Calculated properties

formula  space group  system  measured  theory  remark  result
Nb<sub>2</sub>PbCaO<sub>6</sub>  P4/mmm  -  -  MACE-MPA-0 (machine-learned potential)  -  Debye temperature from elastic constants 393.1 K
GaW<sub>4</sub>S<sub>8</sub>  F-43m  +1.5% biaxial strain in the (001) plane, other dimensions held  -  PBE  doubtful: the average over energy may be far from the value at the Fermi level itself, and can even change the other way  electronic DOS in a window of about ±0.4 eV centered on the Fermi energy 0.378 states/eV per atom
In<sub>2</sub>GaAsSb<sub>2</sub>  Imm2  -  -  PET-OMAD-S+D3(BJ) (machine-learned potential)  -  formation energy 0.0 eV per atom
Sn<sub>2</sub>NbTe<sub>6</sub>  C2/m  on the lattice of NbPt2Te6  -  SCAN  -  electronic DOS in a window of about ±0.2 eV centered on the Fermi energy 0.520 states/eV per atom
TiO<sub>2</sub>  P3<sub>1</sub>21  on the lattice of SnO2  unstrained TiO2 (rutile, P42/mnm): highest zone-centre phonon 24.78 THz (B2g mode, Raman scattering)  PBE  without LO-TO splitting  highest optical phonon frequency at Γ 941 cm-1
bcc Rb  -  -  bulk modulus 3 GPa  rev-vdW-DF2  -  bulk modulus B<sub>0</sub> 5 GPa
NbRbF<sub>3</sub>  Pm-3m  +1.2% uniaxial strain along [110]  -  CHGNet 0.3.0 (machine-learned potential)  -  mean atomic volume 18 A^3/atom
ScAgCs<sub>2</sub>Cl<sub>6</sub>  Fm-3m  -  -  HSE06  -  calculated bandgap 4.9 eV
SnGeSiN<sub>4</sub>  Pm  -  -  PBE0@PBE  -  calculated minimum direct band gap 3.463 eV
NiMnK<sub>3</sub>O<sub>4</sub>  Cmcm  -  -  PBE+U  -  maximum local spin moment 3.790 μB
VBaS<sub>3</sub>  P6<sub>3</sub>/mmc  -  volume 21.97 Å³/atom (diffraction)  PBEsol  -  mean atomic volume 21 A^3/atom
Ta<sub>2</sub>BiAgO<sub>7</sub>  P4/mmm  -  -  PBEsol  -  directionally averaged hole effective mass (harmonic mean) 0.828 m_e
Mg<sub>2</sub>SiSe<sub>6</sub>S  -  2D form  -  HSE06  doubtful: the cells may differ in a second way, such as a distortion that only some of them made, so their differences needn't come from the stated change  calculated bandgap 2.0 eV
AgV<sub>6</sub>Ti<sub>2</sub>O<sub>13</sub>  P1  -  -  PBE+U  -  net spin moment 0.4 Bohr magnetons per atom
HfZrNi6  P-6m2  -  -  PET-OMat-S (machine-learned potential)  -  softest optical mode frequency at q = 0 (negative if unstable) 106.8 cm-1
GaTe  -  sheet  -  rev-vdW-DF2  -  calculated bandgap 1.4 eV
ordered Mo<sub>0.75</sub>W<sub>0.25</sub>S<sub>2</sub>  Imm2  -  -  PET-OMat-S+D3(BJ) (machine-learned potential)  -  softest optical mode frequency at q = 0 (negative if unstable) 26.28 cm-1
Cd<sub>3</sub>SeTe<sub>2</sub>  P3m1  at 1.5 GPa  -  LDA  -  ΔV/V -2.800 %
MnTiCa<sub>2</sub>O<sub>6</sub>  P4/mmm  -  -  LDA  not the ground state  maximum local spin moment 2.468 μB
ordered GaP<sub>0.5</sub>As<sub>0.5</sub>  Pmn2<sub>1</sub>  +1% biaxial strain in the (001) plane  -  MACE-MPA-0 (machine-learned potential)  -  softest optical mode frequency at q = 0 (negative if unstable) 76.10 cm-1
W<sub>7</sub>Ta  Cmmm  -  -  r2SCAN+SOC  -  electronic DOS in a window of about ±0.2 eV centered on the Fermi energy 0.357 states/eV per atom
ordered W<sub>0.5</sub>Mo<sub>0.5</sub>Se<sub>2</sub>  -  2D form, +1.6% uniaxial strain along a shortest lattice vector  -  PBEsol  -  calculated bandgap 1.5 eV
HfZrSiGeTe8  -  sheet, +1% uniaxial strain along a shortest lattice vector  -  SevenNet-l3i5 (machine-learned potential)  -  strain energy 0.417 meV atom⁻¹; σ<sub>2D</sub> (uniaxial, tensile positive) 0.361 N/m
AlCuPt<sub>2</sub>  P4/mmm  -  -  MACE-MPA-0 (machine-learned potential)  -  mean atomic volume 14 A^3/atom
Sc<sub>4</sub>GeTe<sub>7</sub>  P-3m1  -  -  r2SCAN  doubtful: it includes the strain energy of another functional's geometry  formation energy -1.2 eV per atom
L12 FePd<sub>3</sub>  Pm-3m  -  ordered moment 2.72 μB (Cu3Au type, for Fe, ordered state)  PBEsol  -  electronic DOS in a window of about ±0.2 eV centered on the Fermi energy 0.860 states/eV per atom; mean magnitude of the group velocity on the Fermi surface 2.772 10⁵ m/s; DOS spin polarization near E<sub>F</sub> -47.63 %; maximum local spin moment 3.240 μB
TiAg<sub>2</sub>BaSe<sub>4</sub>  I222  -3% biaxial strain in the (010) plane, other dimensions held  -  PBEsol  -  strain energy 14.53 meV atom⁻¹; direction-averaged in-plane stress σ<sub>ip</sub> (positive for tension) -3.101 GPa
Cd4SeTe3  Cm  Cm order with 46% unlike pairs  -  PBEsol  -  formation energy -0.4 eV per atom
RhCuAs  P-62m  -  -  PET-OMat-S (machine-learned potential)  without LO-TO splitting  highest optical phonon frequency at Γ 246 cm-1
cubic KBH4  F-43m  +2% uniaxial strain along [110]  -  PBE  -  low-frequency dielectric constant 5
NiVSi  F-43m  +3% biaxial strain in the (111) plane  -  PBEsol  -  unit-cell parameter a 5.489 Å; crystal density 5.540 g/cm3; average nearest-neighbor distance 2.327 Å; shortest V nearest-neighbour distance 2.328 Å; longest center-to-vertex distance in the V coordination polyhedron 2.393 Å; strain along the (111) plane normal -2.240 %
NbTaTe<sub>5</sub>  Pm  at 4 GPa  -  PBE  -  unit-cell parameter a 5.384 Å; lattice constant b 5.432 Å; c lattice constant 8.332 Å; crystal density 6.529 g/cm3; average nearest-neighbor distance 2.672 Å; shortest Ta nearest-neighbour distance 2.611 Å